Sc5TeSe5 (P-1), neutral Se vacancy (site 2 of 3), 33-atom cell, from the pure elements by hybrid DFT (HSE06) (remark: doubtful: it includes the strain energy of another functional's geometry) => defect formation energy 4.13 eV
Nb3IrPt2 (P4/mmm), (101) surface, 5.5 Å film by DFT (r2SCAN) => work function 4.54 eV
ScBi3O6 (P21/c) by DFT (r2SCAN) => mean electron mass 0.54 electron masses
Ge1 Ni3 Si2 Ti3 (#189), (10-10) slab, d_slab = 21.0 Å by HSEsol (remark: doubtful: it includes the strain energy of another functional's geometry) => surface energy 3.02 J/m²
Pd5In (R32), Zn substituting for Pd (next to 2 In and 10 Pd), 1 in 20 by hybrid DFT (HSE06) (remark: doubtful: it includes the strain energy of another functional's geometry) => substitution energy -1.06 eV
Ba1 O2 Zn1 (#33) by DFT (r2SCAN) => volume 17.1 Å³ per atom [lab value: Ba1 O2 Zn1 (P3121): volume = 16.84 Å³/atom (diffraction)]
Cr1 Fe2 Pd8 (#12) by DFT (r2SCAN) (remark: not the ground state) => net moment 1.12 μB per atom
Bi1 Cu4 In4 Sb3 (#215) by PET-OMat-S (machine-learned potential) => volume 23.3 Å³ per atom
Ge1 Ni1 P3 (#9), (010) slab, d_slab = 15.8 Å by DFT (r2SCAN) => mean distance to the nearest neighbour 2.227 Å, distance between the film's outermost nuclei 14.45 Å, shortest distance between two atoms 2.094 Å
SrCa2Au3 (P4/mmm), (110) surface, 7.7 Å film by hybrid DFT (HSE06) (remark: doubtful: it includes the strain energy of another functional's geometry) => surface energy 0.59 J/m²
Al1 Au2 Mg1 Zn1 (#156) by PET-OMat-S (machine-learned potential) => elastic constant C44 16.63 GPa, Poisson's ratio (Hill average) 0.352, longitudinal speed of sound in a polycrystal 3.669 km/s, transverse speed of sound in a polycrystal 1.751 km/s, elastic Debye temperature 221.2 K
In2Al4P5Sb (P3m1), neutral In interstitial, 36-atom cell, from the pure elements by DFT (r2SCAN) => defect formation energy 3.81 eV
Ag1 Au6 In2 Sb1 (#8), neutral Au monovacancy (next to 1 Ag, 5 Au, 3 In and 1 Sb), supercell size: 30 atoms, reference: pure elements by DFT (r2SCAN) => defect formation energy 0.34 eV
Ga3 Ge2 La3 Pd1 (#189), (10-10) slab, d_slab = 6.3 Å by r²SCAN+SOC => density of states within about 0.2 eV of the Fermi level 0.374 states/eV per atom
Mo4 Nb3 W1 (#123) by PET-OMat-S (machine-learned potential) => elastic constant C44 58.80 GPa, Poisson's ratio (Hill average) 0.347
In3 Sc2 (#83), (100) slab, d_slab = 10.6 Å by r²SCAN+SOC (remark: doubtful: it includes the strain energy of another functional's geometry) => surface energy 1.08 J/m²
Pd4BiAs3 (Imm2) by DFT-PBEsol => lowest optical phonon at the zone centre (negative if imaginary) 63.74 cm⁻¹
Au9Ag2Sn (P4/mmm) by r²SCAN+SOC => density of states within about 0.4 eV of the Fermi level 0.335 states/eV per atom
HfZrTaSe6 (R3), sheet, 2 layers by HSE06+D3(BJ) => work function 5.00 eV
Co1 Os1 V2 (#123) by DFT (LDA) => net moment 0.51 μB per atom
Al3 Dy1, (111) thin film, thickness: approx. 7 Å by DFT (LDA) (remark: doubtful) => net moment 1.21 μB per atom
chalcopyrite CuInS₂ (#122), Lu replacing In, 1 out of 8 by r²SCAN+D4+SOC (remark: doubtful: it includes the strain energy of another functional's geometry) => substitution energy -2.82 eV
Pt2 Si2 Zn1 (#12) by DFT-PBEsol => density of states within about 0.2 eV of the Fermi level 0.283 states/eV per atom
Fe1 Nb3 Zr2 (#166), Co replacing Fe, 1 out of 4 by r²SCAN+rVV10 => density of states within about 0.4 eV of the Fermi level 0.853 states/eV per atom
Ca1 Nb1 O7 Si2 (#5), neutral O monovacancy (site 2 of 4), supercell size: 33 atoms, reference: pure elements by r²SCAN+D3(BJ)-ATM (remark: doubtful: it includes the strain energy of another functional's geometry) => defect formation energy 5.61 eV
Zr2BTe (P63/mmc), (11-20) surface, 7.2 Å film by DFT (r2SCAN) => surface energy 1.74 J/m²
GeS2 (Fdd2), Mg substituting for Ge (site 1 of 2), 1 in 12 by r²SCAN+rVV10 => net spin moment of the cell 2 μB, largest spin moment on one atom 0.326 μB
Ir1 Ni4 (#87), (110) slab, d_slab = 11.9 Å by DFT-PBEsol => density of states within about 0.2 eV of the Fermi level 1.755 states/eV per atom, spin polarisation near the Fermi level -11.86 %, largest spin moment on one atom 0.435 μB
Ir3 Mg2 Zr1 (#65) by DFT (LDA) (remark: doubtful: it includes the strain energy of another functional's geometry) => energy of formation -0.63 eV per atom
Ga4 Mg1 Sr1 (#187), (11-20) slab, d_slab = 4.4 Å by hybrid DFT (HSE06) (remark: doubtful: it includes the strain energy of another functional's geometry) => surface energy 0.72 J/m²
Al3 Cu1 Ti4 (#123), Ge replacing Al (site 2 of 2), 1 out of 12 by DFT-PBEsol => substitution energy -0.36 eV
Cu1 Fr1 Li2 Na2 P2 (#12) by DFT-PBEsol => energy of formation -0.36 eV per atom